Computed values

Q: What does PBE+D3 give for rhombohedral InGaMgO₄(112̄0) [No. 160] (6.6 Å film)?
A: The ionization energy is 6.03 eV.

Q: What does PBEsol give for the (11-20) surface of Co2PBr [P-6m2] (8.0 Å film)?
A: The calculated band gap is 0.00 eV.

Q: What does PBE give for tetragonal NiW(110) [No. 123] (9.4 Å film)?
A: The calculated band gap is 0.00 eV.

Task: estimate the PBE result for the neutral Pd vacancy in beta-MgPd₃ (32-atom cell) (remark: doubtful).
Answer: density of states within about 0.4 eV of the Fermi level 0.785 states/eV per atom

Task: estimate the PBE+D3(BJ) result for a neutral In-on-Ga antisite in In3GaTeSe3 [P3m1] (32-atom cell).
Answer: mean outward shift of the defect site's first shell of neighbours 0.119 Å and largest shift of a host atom 0.204 Å

Task: estimate the PBEsol result for tetragonal Co₂ZrSi₂ [No. 139].
Answer: density of states within about 0.4 eV of the Fermi level 0.569 states/eV per atom

Task: estimate the LDA result for a neutral Si vacancy (site 4 of 6) in Si6C5Ge [P1] (24-atom cell, from the pure elements) (remark: doubtful: it includes the strain energy of another functional's geometry).
Answer: formation energy 1.35 eV

Q: What does revPBE give for the (010) surface of PtGe2 [Pnnm] (6.2 Å film)?
A: The work function is 4.43 eV.

Task: estimate the PBE result for the (010) surface of NbAs2 [C2/m] (6.8 Å film).
Answer: surface energy 1.51 J/m2

Task: estimate the LDA result for a sheet of SiTe2 [P-3m1] (2 layers).
Answer: density of states within about 0.2 eV of the Fermi level 0.483 states/eV per atom

Task: estimate the B3LYP result for the neutral S vacancy (site 2 of 3) in trigonal ZrSnS₃Se [No. 156] (24-atom cell) (remark: doubtful: the moment doesn't fit the electron count, so bands are partly filled on this k-mesh).
Answer: calculated widest gap near the Fermi level 0.703 eV, calculated gap between filled and empty levels 0.000 eV, net spin moment of the cell 1.481 μB and largest spin moment on one atom 0.184 μB

Task: estimate the MACE-MPA-0 (machine-learned potential) result for monoclinic RuNiGe₂ [No. 4].
Answer: shear modulus (Hill average) 61.05 GPa, Young's modulus (Hill average) 160.1 GPa, Poisson's ratio (Hill average) 0.311, longitudinal speed of sound in a polycrystal 4.903 km/s, transverse speed of sound in a polycrystal 2.568 km/s and elastic Debye temperature 357.6 K

Q: What does PBE give for tetragonal Mn₂ZnAl(110) [No. 123] (5.7 Å film) (remark: doubtful: it includes the strain energy of another functional's geometry)?
A: The surface energy is 1.98 J/m2.

Q: What does PBEsol give for tetragonal WAs(110) [No. 109] (7.1 Å film)?
A: The density of states within about 0.2 eV of the Fermi level is 0.594 states/eV per atom.

Q: What does PBE give for a (110) film of Ta (about 14 Å thick, with Fe for the outermost Ta)?
A: The density of states within about 0.2 eV of the Fermi level is 1.246 states/eV per atom, the spin polarisation near the Fermi level is -24.00 % and the largest spin moment on one atom is 2.290 μB.

Task: estimate the PBEsol result for a neutral Y-on-Li antisite in LiYAgP2 [P2/m] (30-atom cell).
Answer: density of states within about 0.4 eV of the Fermi level 0.348 states/eV per atom

Q: What does PBE0@PBE give for a (11-20) film of InGaN2 (about 8 Å thick (on the ordered crystal's own axes), with As for the outermost In)?
A: The ionization energy is 6.06 eV.

Task: estimate the PBEsol result for a neutral Se-on-S antisite (site 2 of 4) in a sheet of Hf₃S₄Se₂ (27-atom cell, from the pure elements) (remark: doubtful: it includes the strain energy of another functional's geometry).
Answer: formation energy 0.50 eV

Q: What does PBEsol give for a two-dimensional crystal of monoclinic HfVSe₄ [No. 12] (2 layers)?
A: The net magnetic moment is 0.19 μB/atom.

Q: What does PET-OMat-S (machine-learned potential) give for the (010) surface of ZrTiSi2 [Pmn21] (6.8 Å film)?
A: The surface energy is 2.21 J/m2.

Task: estimate the PBEsol result for tetragonal CrRuCuIn(110) [No. 99] (4.5 Å film) (remark: not the ground state; doubtful: the cells may differ in a second way, such as a distortion that only some of them made, so their differences needn't come from the stated change).
Answer: mean distance to the nearest neighbour 2.448 Å, distance between the film's outermost nuclei 3.050 Å and shortest distance between two atoms 2.254 Å

Task: estimate the PBEsol+D3 result for chalcopyrite ZnGeAs2 [I-42d] (under +3% of biaxial strain in the (001) plane) (remark: doubtful: the k-points may have missed a band edge, or a crossing of bands).
Answer: calculated gap between filled and empty levels 0.018 eV

Q: What does PET-OMAD-S (machine-learned potential) give for rhombohedral Ti₂NP [No. 166]?
A: The lowest optical phonon at the zone centre (negative if imaginary) is 223.1 cm⁻¹.

Task: estimate the PBEsol result for the (11-20) surface of Zr2CN [R-3m] (6.5 Å film).
Answer: surface energy 3.22 J/m2

Task: estimate the MACE-MPA-0 (machine-learned potential) result for gamma-CuTi-type ZrAg (remark: doubtful: it relaxed to a cell whose proportions differ from the given one's by over 8%).
Answer: volume 20.1 Å³/atom
When it is measured, the volume is 19.85 Å³/atom (diffraction).

Q: What does r2SCAN give for the neutral Mg vacancy in orthorhombic ordered Mg₀.₅Zn₀.₅O [No. 26] (32-atom cell)?
A: The mean outward shift of the defect site's first shell of neighbours is 0.268 Å and the largest shift of a host atom is 0.542 Å.

Task: estimate the CHGNet 0.3.0 (machine-learned potential) result for tetragonal ordered Mo₀.₅W₀.₅O₃ [No. 123].
Answer: volume 14.3 Å³/atom

Q: What does SevenNet-l3i5 (machine-learned potential) give for monoclinic ordered AlTa₀.₅Nb₀.₅O₄ [No. 8] (remark: doubtful: the cell and its end members may not have kept one structure)?
A: The energy of mixing from AlTaO4 and AlNbO4 in the Cmc21 structure is 1.341 meV/atom.

Q: What does r2SCAN give for a neutral Hf-on-Pt antisite in trigonal HfPtSe₄ [No. 164] (24-atom cell)?
A: The density of states within about 0.4 eV of the Fermi level is 0.077 states/eV per atom.

Q: What does vdW-DF-cx give for Ga incorporated on the Sn sublattice in trigonal TiSnSe₄ [No. 156] (1 in 4)?
A: The calculated gap between filled and empty levels is 0.000 eV.

Q: What does PBEsol give for ilmenite-type magnesium titanium trioxide?
A: The volume is 10.2 Å³/atom.
In the lab, it shows a volume of 10.25 Å³/atom (diffraction).

Q: What does PBE give for RuFe2Ni [P4/mmm]?
A: The lattice constant a is 2.974 Å, the lattice constant c is 5.623 Å, the density is 9.065 g/cm³, the mean distance to the nearest neighbour is 2.513 Å and the shortest distance between two atoms is 2.496 Å.